DFT results

Q: What does PBE+D3(BJ) give for ordered ZrS1.75Se0.25 in Pm, monoclinic?
A: The volume is 22.5 Å³ per atom.

Task: estimate the PBE result for L12 Rh3Hf (at 4 GPa).
Answer: volume 15.1 Å³ per atom
Experimentally, Rh3Hf (Pm-3m) at ambient pressure has a volume of 14.96 Å³/atom (diffraction).

Q: What does MACE-MPA-0 (machine-learned potential) give for MnTiCa2O6 in P4/mmm, tetragonal (remark: not the ground state)?
A: The elastic constant C44 is 88.64 GPa.

Q: What does r²SCAN give for ZnCd2MgO4 in P3m1, trigonal?
A: The calculated smallest direct gap is 0.484 eV.

Task: estimate the PBEsol+D3 result for In3P2As in C222_1, orthorhombic.
Answer: bulk modulus 64 GPa

Q: What does PBE give for CuH4BiO4 in P2/m (remark: doubtful)?
A: The density of states within about 0.2 eV of the Fermi level is 0.127 states/eV per atom.

Task: estimate the PBE+D3(BJ) result for InLiBr2I2 in P2/m, monoclinic.
Answer: mean distance from the Li site to its 6 nearest neighbours 2.808 Å

Q: What does PBEsol give for Nb4W3 in R3m, rhombohedral?
A: The formation energy is 0.35 eV per atom.

Task: estimate the PBEsol result for silica in Cc, monoclinic (at 6 GPa).
Answer: mean electron effective mass 0.50 electron masses
In the lab, SiO2 (amorphous) shows an electron mass of 0.5 m_e (film, tunnelling effective mass, thermally grown thin oxide, Fowler-Nordheim tunnelling).

Q: What does r²SCAN give for ordered In0.25Sc0.75N in Pmm2, orthorhombic (+1% biaxial strain in the (001) plane)?
A: The volume is 13.8 Å³ per atom.

Task: estimate the optB88-vdW result for AlB3N2As2 in Pmm2, orthorhombic.
Answer: calculated smallest direct gap 1.082 eV

Task: estimate the PBE result for Mo2Hf4BN in P-3m1, trigonal (at 8 GPa).
Answer: lattice constant a 3.148 Å, lattice constant c 14.34 Å, density 12.57 g/cm³, mean distance to the nearest neighbour 2.427 Å, shortest distance from B to its first shell of neighbours 2.330 Å and longest distance from B to its first shell of neighbours 2.330 Å

Q: What does HSE06@PBE give for Hf3SiO8 in Immm, orthorhombic (-2.25% biaxial strain in the (100) plane, other dimensions held)?
A: The calculated band gap is 4.71 eV.

Q: What does PBEsol give for HfZr3O8 in P-4m2 (+1.6% uniaxial strain along [110])?
A: The mean electron effective mass is 0.80 electron masses.

Q: What does PBEsol give for CoWP in Pnma?
A: The lattice constant a is 5.737 Å, the lattice constant b is 3.711 Å, the lattice constant c is 6.685 Å, the density is 12.78 g/cm³, the mean distance to the nearest neighbour is 2.236 Å and the shortest distance from Co to its first shell of neighbours is 2.169 Å.

Q: What does PBEsol give for a nanosheet of BiSbS3 (+0.75% uniaxial strain in its plane, at right angles to a shortest lattice vector)?
A: The mean distance to the nearest neighbour is 2.725 Å, the height between the outermost atoms is 6.515 Å, the shortest distance from Bi to its first shell of neighbours is 2.712 Å, the longest distance from Bi to its first shell of neighbours is 2.950 Å and the transverse strain in the plane is -0.201 %.

Q: What does PBEsol give for Co7PdSi4 in Pmm2, orthorhombic?
A: The density is 8.008 g/cm³, the mean distance to the nearest neighbour is 2.297 Å, the lattice constant a is 3.644 Å, the lattice constant b is 4.810 Å, the lattice constant c is 7.469 Å and the mean distance from the Pd site to its 11 nearest neighbours is 2.566 Å.

Task: estimate the SevenNet-l3i5 (machine-learned potential) result for AlInCd3O6 in R3m, rhombohedral.
Answer: formation energy -1.34 eV per atom

Q: What does LDA give for Zn5CdMg2O8 in Cm, monoclinic (+0.5% biaxial strain in the (001) plane)?
A: The mean electron effective mass is 0.20 electron masses.

Task: estimate the HSE06 result for WZrCuO6 in P4_2nm, tetragonal.
Answer: largest spin moment on one atom 0.777 μB

Task: estimate the PBE+U result for Fe2Cr3MgO8 in Cm, monoclinic.
Answer: formation energy -2.27 eV per atom

Q: What does PBEsol give for CoMnS in P-43m, cubic (remark: doubtful)?
A: The energy relative to the F-43m order is 169.2 meV/atom.

Task: estimate the LDA result for strontium hydride fluoride in F-43m, cubic.
Answer: volume 15.2 Å³ per atom

Q: What does r²SCAN+rVV10 give for Ti6ZrN7 in R-3m, rhombohedral?
A: The density of states within about 0.4 eV of the Fermi level is 0.402 states/eV per atom.

Q: What does PET-MAD-S 1.6 (machine-learned potential) give for BiRbK2F6 in Fm-3m, cubic?
A: The volume is 22.7 Å³ per atom.

Task: estimate the PET-MAD-S 1.6 (machine-learned potential) result for LiBaP in P-6m2 (on the lattice of LiBaAs).
Answer: lowest optical phonon at the zone centre (negative if imaginary) 94.47 cm⁻¹

Task: estimate the PBEsol result for Bi4Ga4CdNi in C222, orthorhombic (at 3 GPa).
Answer: volume 22.8 Å³ per atom

Task: estimate the r²SCAN result for WCePb2S6 in P4/mmm, tetragonal (remark: doubtful).
Answer: density of states within about 0.2 eV of the Fermi level 0.643 states/eV per atom and largest spin moment on one atom 0.187 μB

Task: estimate the PBE+D3 result for SnSi in F-43m (-1.5% biaxial strain in the (111) plane).
Answer: volume 27.3 Å³ per atom

Task: estimate the PBE result for ordered Sn0.5Si0.5O2 in Cmmm, orthorhombic.
Answer: volume 10.3 Å³ per atom

Task: estimate the PET-OMAD-S (machine-learned potential) result for Ga5AlAs6 in P3m1 (+1.6% uniaxial strain along [1-100]).
Answer: energy relative to the unstrained cell 1.829 meV/atom and uniaxial stress, positive in tension 1.595 GPa

Task: estimate the PET-OMAD-S+D3(BJ) (machine-learned potential) result for ordered GaSe0.875S0.125 in P3m1, trigonal (at 1.5 GPa).
Answer: volume 21.7 Å³ per atom